First-principles data

Crystal & Symmetry & System & Method & Remark & Result & measured \\
\hline
Pb2ZrSnO6 & Amm2 & at 3 GPa & DFT-r2SCAN & - & lattice parameter a 8.158 Å; b lattice parameter 5.825 Å; unit-cell parameter c 5.883 Å; mass per unit volume 8.557 g/cm3; average distance from each atom to its closest neighbor 2.099 Å; shortest center-to-vertex distance in the O coordination polyhedron 2.009 Å & - \\
hexagonal Co6PtNi & P-6m2 & uniaxial [0001] strain of -1.6% & EAM (force field) & - & cell volume per atom 11.3 A^3/atom & - \\
rhombohedral scandium aluminate & R3c & P = 6 GPa & rigid-ion Morse (force field) & without LO-TO splitting & highest optical phonon frequency at Γ 855 cm^-1 & - \\
Ti2NbVN4 & C2/m & +1.2% biaxial strain in the (001) plane & DFT-PBEsol & - & cell volume per atom 9.6 A^3/atom & - \\
Hf3S3Te2Se & P31m & +1% uniaxial strain along [11-20] & PBE+D3(BJ) & doubtful & near-Fermi-level density of states (DOS, window half-width ≈ 0.2 eV) 0.084 states/eV per atom & - \\
tetragonal barium titanate & P4mm & - & SevenNet-0 (machine-learned potential) & - & cell volume per atom 13.6 A^3/atom & volume = 12.81 Å³/atom (298 K, diffraction) \\
cristobalite-type germanium dioxide & P4_12_12 & - & HSEsol & - & theoretical energy band gap 5.06 eV & GeO2 (rutile, P42/mnm): band gap = 4.68 eV \\
CdZnPt2F12 & P-1 & - & PET-MAD-S 1.6 (machine-learned potential) & - & formation energy -1.95 eV per atom & - \\
Pd2GeSi & Pmn21 & +2% biaxial strain in the (100) plane & DFT-PBEsol & - & longest Si bond length in the first coordination shell 2.854 Å; lattice strain perpendicular to the (100) planes -3.337 % & - \\
Ge5Si9 & R3m & -1.5% biaxial strain in the (0001) plane & Tersoff (force field) & - & cell volume per atom 20.4 A^3/atom & - \\
hexagonal Mo3InTe3 & P6_3/m & uniaxial [11-20] strain of +1% & DFT-PBE & - & softest optical mode frequency at q = 0 (negative if unstable) 27.18 cm^-1 & - \\
orthorhombic ScSn2NbO6 & Amm2 & - & r2SCAN0 & - & theoretical energy band gap 4.24 eV & - \\
CuAlO2 & P3m1 & - & DFT-PBEsol & - & formation energy -1.69 eV per atom & - \\
hexagonal Al4SbPS3 & P-6m2 & P = 4 GPa & DFT-PBE & - & cell volume per atom 20.0 A^3/atom & - \\
orthorhombic Mg5HgO6 & Cmmm & P = 5 GPa & DFT-r2SCAN & - & lattice parameter a 4.354 Å; b lattice parameter 12.95 Å; unit-cell parameter c 4.321 Å; mass per unit volume 5.701 g/cm3; average distance from each atom to its closest neighbor 2.083 Å; average Hg-site bond length (6 nearest neighbors) 2.230 Å & - \\
cubic LuBiAl2O6 & Fm-3m & - & MACE-MPA-0 (machine-learned potential) & - & cell volume per atom 10.5 A^3/atom & - \\